Volume: theory against experiment

Cs2PuCl6 (P-3m1). Measurements give 32.26 Å³/atom (diffraction). Calculations give 31.51 Å³/atom with PBEsol, 33.13 Å³/atom with r2SCAN and 33.48 Å³/atom with HISS.

Ti(SeO3)2 (P21/c). Experiment gives 13.75 Å³/atom (diffraction). Calculations give 15.12 Å³/atom with PBE, 15.16 Å³/atom with MACE-MPA-0 (machine-learned potential) and 14.06 Å³/atom with PBEsol.

L12 TiPd3 (Pm-3m). Measurements give 13.94 Å³/atom (diffraction). Calculations give 14.75 Å³/atom with r2SCAN, 14.45 Å³/atom with PBEsol and 15.1 Å³/atom with PBE.

K2Be2Si6O15 (Cmc21). In the lab it is 13.21 Å³/atom (diffraction). Calculations give 13.29 Å³/atom with r2SCAN.